Calculated properties

With WC, we obtain for TaAs in I41md a volume of 17.1 Å³/atom.
With SevenNet-l3i5+D3(BJ) (machine-learned potential), we obtain for TaNbO5 in I4mm a volume of 19.3 Å³/atom.
With GGA-PBEsol, we obtain for half-Heusler LiMgP in F-43m (+1% uniaxial strain along [110]) a volume of 17.8 Å³/atom.
With PET-OMat-S (machine-learned potential), we obtain for TbCuIn in P-62m (-0.75% biaxial strain in the (0001) plane) a volume of 21.2 Å³/atom.
Calculations on Cs3Cl2Br in Immm (-1.2% uniaxial strain along [100]) with GGA-PBEsol yield a volume of 42.8 Å³/atom.
With PET-MAD-S 1.6+D3(BJ) (machine-learned potential), we obtain for Bi2Sb4Se2Te7 in C2/m a volume of 32.3 Å³/atom.
Calculations on MgZn3O4 in Amm2 with PET-MAD-S 1.6+D3(BJ) (machine-learned potential) yield a volume of 11.7 Å³/atom.
Calculations on Ga2AlBN4 in P-6m2 with rev-vdW-DF2 yield a volume of 14.2 Å³/atom.
Calculations on SbP2 in P2_1/m with DFT-LDA yield a volume of 20.0 Å³/atom.
In the lab, MoN (P63mc) shows a volume of 10.01 Å³/atom (diffraction). Calculations on MoN in P6_3/mmc with GGA-PBEsol yield a volume of 9.9 Å³/atom.
With PBE+U, we obtain for NaCoS2O8 in Pnnm a volume of 13.2 Å³/atom.
Calculations on Ag2GaVTe4 in I-4 with BLYP yield a volume of 33.5 Å³/atom.